Simulation summary

Calculations on Li2CrH7 (I4/mmm) with HSE yield a calculated direct band gap of 2.43 eV. Calculations on KMnF3 (I4/mcm, #140) with r2SCAN+U yield a mass per unit volume of 3.43 g cm⁻³ and a decomposition energy (negative if stable) of -23 meV per atom. In the lab, KMnF3 (perovskite, Pm-3m) shows a density of 3.42 g/cm³. Calculations on Cs2Se3 (Cmc21, #36) with r2SCAN+rVV10 yield a volume of 37.0 Å³ per atom. Measurements on it find a volume of 37.86 Å³/atom (diffraction). With r2SCAN+rVV10, we obtain for Na4OCl2 (I4/mmm, #139) a mass per unit volume of 2.24 g cm⁻³ and a cohesive energy of the solid of 3.02 eV per atom. Calculations on CsLiMgI4 (I-4) with HSE yield a calculated direct band gap of 5.11 eV. With HSE, we obtain for AlOBr (Pca21, #29) a calculated direct band gap of 4.26 eV. Calculations on RbLuSe2 (R-3m, #166) with DD-r2SCANH with spin-orbit coupling yield a calculated band gap of 3.23 eV. Calculations on BaZn2BiAs (Pnma, #62) with r2SCAN+D3 yield a volume of 25.9 Å³ per atom. Calculations on BaAu2SnS4 (C2221) with r2SCAN+rVV10 yield a mass per unit volume of 6.40 g cm⁻³, a decomposition energy (negative if stable) of -12 meV per atom and a cohesive energy of the solid of 4.09 eV per atom. In the lab, it shows a density of 6.34 g/cm³ (orthorhombic, calculated from lattice parameters). With r2SCAN+U, we obtain for NaCo3O6 (Cmcm, #63) a magnetic moment of 0.00 μ_B/atom. With r²SCAN, we obtain for La10Pb5I2 (Cm, #8) a largest local moment of 0.47 μ_B, a saturation magnetisation μ_0M_s of 0.11 T, a modulus of the electron spin polarization P(EF) of 17 % and an energy of the lowest non-ferromagnetic order relative to the ferromagnetic state of 37 meV per magnetic atom. Calculations on Na2Sr2(O2)3 (I213) with r²SCAN yield a mass per unit volume of 3.95 g cm⁻³, a decomposition energy (negative if stable) of 68 meV per atom and a cohesive energy of the solid of 3.95 eV per atom. Calculations on Na3Mn2AuO6 (C2/m, #12) with r2SCAN+U+rVV10 yield a formation energy from the elements of -1.65 eV per atom. With r²SCAN, we obtain for La2YbO4I (P4/mmm, #123) a magnetic moment of 0.00 μ_B/atom. Calculations on hexagonal RbMnCl3 with HSE yield a calculated direct band gap of 5.50 eV. With r2SCAN+rVV10, we obtain for CsYMnSe3 (Cmcm) a formation energy from the elements of -1.70 eV per atom. Calculations on inverse spinel CuFe2O4 (Imma, #74) with r²SCAN yield a calculated direct band gap of 0.62 eV. With GGA-PBE, we obtain for TiO (P-62m, #189) a mass per unit volume of 5.08 g cm⁻³, a decomposition energy (negative if stable) of -79 meV per atom, a cohesive energy of the solid of 6.76 eV per atom and an electronic density of states at the Fermi level N(EF) of 0.12 per eV per atom. Experimentally, TiO (NaCl type, Fm-3m) has a density of 4.93 g/cm³ (vacancies on both sublattices). Experimentally, TiO (phase not stated) has a cohesive energy of 6.44 eV per atom. Calculations on LiTaS2 (R3m) with r²SCAN yield a mass per unit volume of 6.67 g cm⁻³ and a cohesive energy of the solid of 5.29 eV per atom. With r²SCAN, we obtain for NaCuFe2S4 (Pc, #7) a volume of 20.2 Å³ per atom. Calculations on Li2W2P3Cl (R-3m, #166) with r²SCAN yield a mass per unit volume of 6.90 g cm⁻³, a cohesive energy of the solid of 4.56 eV per atom and an electronic density of states at the Fermi level N(EF) of 0.27 per eV per atom. With r²SCAN, we obtain for Ce2Pt (Pnma, #62) a mass per unit volume of 9.75 g cm⁻³, a decomposition energy (negative if stable) of -5 meV per atom, a cohesive energy of the solid of 5.35 eV per atom and an electronic density of states at the Fermi level N(EF) of 1.34 per eV per atom. With r²SCAN, we obtain for Ba2B7O8N3 (C2, #5) a magnetic moment of 0.00 μ_B/atom. Calculations on Dy2YO4I (Cmcm, #63) with GGA-PBE yield a formation energy from the elements of -3.24 eV per atom. With HSE, we obtain for NaYbTeBr (P4/mmm, #123) a calculated direct band gap of 1.92 eV. Calculations on RbOH (Cmc21, #36) with r2SCAN+rVV10 yield a mass per unit volume of 3.73 g cm⁻³, a decomposition energy (negative if stable) of -195 meV per atom and a cohesive energy of the solid of 3.46 eV per atom. Experiment gives RbOH (P21/m) a density of 3.202 g/cm³ (284 K). With r2SCAN+rVV10, we obtain for Na2TiS3 (C2/m, #12) a reaction energy for loss of solid sulfur of 1.31 eV per S atom and a first-step mass loss due to S release of 5.6 %. Calculations on Ga2HfS4 (P63/mmc, #194) with HSE yield a calculated band gap of 1.32 eV. With GGA-PBE, we obtain for CrGeTe3 (R-3) a volume of 31.4 Å³ per atom. In experiments on it, the volume is 27.36 Å³/atom (270 K, diffraction). With r2SCAN+rVV10, we obtain for Cs2AgNbS4 (Fddd, #70) a formation energy from the elements of -1.23 eV per atom. Calculations on CaMnO2 (R-3m, #166) with HSE yield a volume of 12.2 Å³ per atom. Calculations on KCoCl3 (R-3c, #167) with r2SCAN+U yield a mass per unit volume of 2.93 g cm⁻³ and a decomposition energy (negative if stable) of 27 meV per atom.